First-principles data

According to PET-OMat-S (machine-learned potential), cristobalite-type germanium oxide (P4$_1$2$_1$2) (+1.2% biaxial strain in the (001) plane) (remark: without LO-TO splitting) has a highest phonon wavenumber at q = 0 (without LO–TO splitting) of 891 1/cm. In the lab, unstrained GeO2 (rutile, P42/mnm) shows a highest zone-centre phonon of 870 cm⁻¹ (B2g Raman).
At the r2SCAN level, GeSi3 (R3m) (+2% biaxial strain in the (0001) plane) (remark: without LO-TO splitting) shows a highest phonon wavenumber at q = 0 (without LO–TO splitting) of 483 1/cm. As measured, Si0.75Ge0.25 (diamond-type random alloy, Fd-3m) has a highest zone-centre phonon of 502 cm⁻¹ (film, 300 K, Raman scattering).
According to PBE+D3, Cs$_2$PbF$_6$ (cesium lead fluoride) (Fm$\bar{3}$m) (remark: without LO-TO splitting) has a highest phonon wavenumber at q = 0 (without LO–TO splitting) of 451 1/cm.
At the PBE level, LiCl (P63mc) (+1.6% uniaxial strain along [0001], other dimensions held) (remark: without LO-TO splitting) shows a highest phonon wavenumber at q = 0 (without LO–TO splitting) of 356 1/cm. In experiments on LiCl (Fm-3m), the highest zone-centre phonon is 201 cm⁻¹ (film, far-infrared transmission).
According to LDA, ScIn$_2$N$_3$ (scandium indium nitride) (P3m1) (remark: without LO-TO splitting) has a highest phonon wavenumber at q = 0 (without LO–TO splitting) of 632 1/cm.
According to PBEsol, a two-dimensional (2D) nanosheet of Bi$_2$Te$_3$ (dibismuth tritelluride) (-1% biaxial strain in its plane) (remark: without LO-TO splitting) has a highest phonon wavenumber at q = 0 (without LO–TO splitting) of 151 1/cm.
According to PET-MAD-S 1.6 (machine-learned potential), a two-dimensional (2D) nanosheet of ZnHgBr$_4$ (zinc mercury bromide) (remark: without LO-TO splitting) has a highest phonon wavenumber at q = 0 (without LO–TO splitting) of 178 1/cm.
At the vdW-DF-cx level, MoSTe (R3m) (-1.2% biaxial strain in the (0001) plane) (remark: without LO-TO splitting) shows a highest phonon wavenumber at q = 0 (without LO–TO splitting) of 414 1/cm.
According to SevenNet-0 (machine-learned potential), CdZn$_4$O$_5$ (cadmium zinc oxide) (R3m) (remark: without LO-TO splitting) has a highest phonon wavenumber at q = 0 (without LO–TO splitting) of 547 1/cm.
According to PET-OMat-S (machine-learned potential), Cr3Si-type Nb$_3$Pt (at 6 GPa) (remark: without LO-TO splitting) has a highest phonon wavenumber at q = 0 (without LO–TO splitting) of 307 1/cm.
At the PBEsol level, RbBe$_2$BO$_3$F$_2$ (R32) (on the lattice of KBe2BO3F2) (remark: without LO-TO splitting) shows a highest phonon wavenumber at q = 0 (without LO–TO splitting) of 1303 1/cm.
At the LAK level, NaCl-type hafnium(IV) carbide (remark: without LO-TO splitting) shows a highest phonon wavenumber at q = 0 (without LO–TO splitting) of 398 1/cm.
According to PBEsol, LiBaP (lithium barium phosphide) (P$\bar{6}$2m) (remark: without LO-TO splitting) has a highest phonon wavenumber at q = 0 (without LO–TO splitting) of 289 1/cm.
According to PBEsol, a two-dimensional (2D) nanosheet of TaS$_2$ (tantalum disulphide) (-1.2% biaxial strain in its plane) (remark: without LO-TO splitting) has a highest phonon wavenumber at q = 0 (without LO–TO splitting) of 397 1/cm.
According to SevenNet-0 (machine-learned potential), SrPbTi$_2$O$_6$ (strontium lead titanium oxide) (I$\bar{4}$2m) (remark: without LO-TO splitting) has a highest phonon wavenumber at q = 0 (without LO–TO splitting) of 774 1/cm.
According to PET-OMat-S (machine-learned potential), rock-salt indium(II) telluride (-1.2% biaxial strain in the (001) plane) (remark: without LO-TO splitting) has a highest phonon wavenumber at q = 0 (without LO–TO splitting) of 81 1/cm.
At the SevenNet-l3i5 (machine-learned potential) level, Pb$_2$SnTiO$_6$ (lead tin titanium oxide) (Pmm2) (on the lattice of Ba2SnTiO6) (remark: without LO-TO splitting) shows a highest phonon wavenumber at q = 0 (without LO–TO splitting) of 641 1/cm.
According to SevenNet-0 (machine-learned potential), La4InSnPb4 (P4/m) (remark: without LO-TO splitting) has a highest phonon wavenumber at q = 0 (without LO–TO splitting) of 110 1/cm.
According to optB88-vdW, Y4Bi3Sb (Pm-3m) (+4.5% shear strain between [110] and [001]) (remark: without LO-TO splitting) has a highest phonon wavenumber at q = 0 (without LO–TO splitting) of 154 1/cm.
According to PBE, LaScY2O6 (R3) (on the lattice of LaScBi2O6) (remark: without LO-TO splitting) has a highest phonon wavenumber at q = 0 (without LO–TO splitting) of 504 1/cm.
At the MACE-MPA-0 (machine-learned potential) level, intermetallic NbCrMo (P3m1) (remark: without LO-TO splitting) shows a highest phonon wavenumber at q = 0 (without LO–TO splitting) of 230 1/cm.
At the PBEsol level, a sheet of BiSbSe3 (-2% biaxial strain in its plane) (remark: without LO-TO splitting) shows a highest phonon wavenumber at q = 0 (without LO–TO splitting) of 211 1/cm.
According to PET-OMAD-S (machine-learned potential), PbTaP2Cl (Ima2) (remark: without LO-TO splitting) has a highest phonon wavenumber at q = 0 (without LO–TO splitting) of 512 1/cm.
At the PET-OMAD-S (machine-learned potential) level, GaAlPSb (Pmm2) (remark: without LO-TO splitting) shows a highest phonon wavenumber at q = 0 (without LO–TO splitting) of 395 1/cm.
According to MS2, half-Heusler HfNiSn (F-43m) (remark: without LO-TO splitting) has a highest phonon wavenumber at q = 0 (without LO–TO splitting) of 236 1/cm.
At the SevenNet-l3i5 (machine-learned potential) level, Mg$_2$GeSiO$_6$ (R3) (remark: without LO-TO splitting) shows a highest phonon wavenumber at q = 0 (without LO–TO splitting) of 721 1/cm.
At the PBE+D3(BJ) level, AlPS$_4$ (aluminium thiophosphate) (P$\bar{4}$2c) (+2.4% biaxial strain in the (001) plane, other dimensions held) (remark: without LO-TO splitting) shows a highest phonon wavenumber at q = 0 (without LO–TO splitting) of 569 1/cm.
According to LAK, intermetallic PdMg$_3$ (Pm$\bar{3}$m) (remark: without LO-TO splitting) has a highest phonon wavenumber at q = 0 (without LO–TO splitting) of 319 1/cm.
According to r2SCAN, YSc2N3 (C2/m) (+0.5% biaxial strain in the (001) plane) (remark: without LO-TO splitting) has a highest phonon wavenumber at q = 0 (without LO–TO splitting) of 620 1/cm.
At the PET-OMat-S (machine-learned potential) level, Zn$_4$S$_2$TeSe (P$\bar{4}$m2) (remark: without LO-TO splitting) shows a highest phonon wavenumber at q = 0 (without LO–TO splitting) of 295 1/cm.
According to PBE, Cd$_3$SSe$_2$ (P3m1) (remark: without LO-TO splitting) has a highest phonon wavenumber at q = 0 (without LO–TO splitting) of 256 1/cm.
According to MACE-MPA-0 (machine-learned potential), intermetallic NbMo (Cmmm) (remark: without LO-TO splitting) has a highest phonon wavenumber at q = 0 (without LO–TO splitting) of 226 1/cm.